Calculated properties

| compound | symmetry | case | experiment | functional | remark | result |
|---|---|---|---|---|---|---|
| bismuth(III) oxide | R-3c, rhombohedral | - | Bi2O3 (P-421c): volume 16.91 Å³/atom (diffraction) | r²SCAN | - | cell volume per atom 16.2 Å^3/atom |
| In6Al2O | Fm-3m | - | - | PBEsol | - | lowest Γ-point phonon frequency excluding acoustic modes (imaginary reported as negative) -40.92 cm^-1 |
| yttrium sulfide fluoride | Pnma, orthorhombic | (001)-plane biaxial strain: -3%, cell clamped out of plane | - | HSE06 | - | calculated minimum direct band gap 4.513 eV |
| CuHg2InSe4 | I-4, tetragonal | - | - | SevenNet-0 (machine-learned potential) | without LO-TO splitting | highest Γ-point phonon frequency 190 cm^-1 |
| AsBa4ISe2 | P2/m, monoclinic | - | - | PBEsol | without LO-TO splitting | highest Γ-point phonon frequency 139 cm^-1 |
| La3OY | Pm-3m, cubic | at 1.5 gigapascals | - | MACE-MPA-0 (machine-learned potential) | - | lowest Γ-point phonon frequency excluding acoustic modes (imaginary reported as negative) 59.95 cm^-1 |
| CuHf3Zn2 | P4/mmm, tetragonal | - | - | MACE-MPA-0 (machine-learned potential) | - | polycrystalline shear modulus in the Voigt-Reuss-Hill approximation 47.20 GPa; modulus of elasticity (Hill average) 124.1 GPa; elastic constant C11 138.0 GPa; elastic constant C12 95.72 GPa; elastic constant C13 98.39 GPa; elastic constant C33 142.8 GPa |
| AlIr | P4/mmm, tetragonal | - | - | r²SCAN+SOC | - | calculated electronic band gap 0.00 eV |
| δ′-dititanium nitride | - | - | - | PBEsol+DMFT | - | largest lasting magnetic moment of any d shell in the paramagnetic regime 0.084 μ_B; maximum instantaneous local moment of a d shell 1.557 μ_B; quasiparticle mass enhancement factor m*/m_b 1.197 |
| In4NP2Sb | Pmm2, orthorhombic | - | - | r²SCAN | - | mean interatomic distance between phosphorus and its 4 nearest neighbouring atoms 2.560 Å |
| Li2GeS3 | Cc | - | - | r²SCAN | - | lowest Γ-point phonon frequency excluding acoustic modes (imaginary reported as negative) 81.07 cm^-1; orientationally averaged electronic relative permittivity ε_r,∞ 4.369; directionally averaged long-wavelength refractive index 2.090 |
| CsCuAlF6 | C2 | - | - | SevenNet-0 (machine-learned potential) | - | K_0 30 GPa |
| AlAs3GaIn | Cc, monoclinic | - | - | r²SCAN | - | cell volume per atom 24.5 Å^3/atom |
| Fe3LiNa2O6 | C2/m, monoclinic | - | - | MACE-MPA-0 (machine-learned potential) | - | Debye temperature Θ_D from the average sound velocity 611.3 K |
| indium(III) arsenate | I-4, tetragonal | - | - | PBEsol | - | calculated minimum direct band gap 3.216 eV |
| IrRh7 | Fm-3m, cubic | - | - | optB86b-vdW | - | cell volume per atom 13.8 Å^3/atom |
| Pb4SeSnTe4 | C2/m, monoclinic | - | - | r²SCAN | - | frequency of the highest optical mode at Γ in the computed cell 114.9 cm^-1; mixing energy relative to Pb5SeTe4 and Sn5SeTe4 in the C2/m structure -0.821 meV per atom |
| Au2SnSb | R-3m | +1.5% biaxial strain in the (11-20) plane | - | PET-OMat-S (machine-learned potential) | without LO-TO splitting | highest Γ-point phonon frequency 115 cm^-1 |
| MnAu2 | I4/mmm | - | - | r²SCAN | - | formation energy per atom -0.31 eV/atom |
| Fe4HfPd | F-43m, cubic | shear strain of +4.5% between the [110] and [001] directions | - | PBEsol | - | net spin moment 1.31 μB per atom |
| Al3B4N7 | R3m, rhombohedral | - | - | r²SCAN | - | electron effective mass m* 0.42 m0 |
| AlNaS2 | R-3m, rhombohedral | in the unit cell of AgAlS2 | - | PBEsol | - | lowest Γ-point phonon frequency excluding acoustic modes (imaginary reported as negative) -155.5 cm^-1; orientationally averaged electronic relative permittivity ε_r,∞ 5.405; directionally averaged long-wavelength refractive index 2.325; birefringence (n_e − n_o) -0.200 |
| F6MnPb | R-3m, rhombohedral | - | - | PBEsol | - | formation energy per atom -2.39 eV/atom |
| ordered In0.75Al0.25P0.5As0.5 | P3m1, trigonal | - | - | CHGNet 0.3.0 (machine-learned potential) | without LO-TO splitting | highest Γ-point phonon frequency 253 cm^-1 |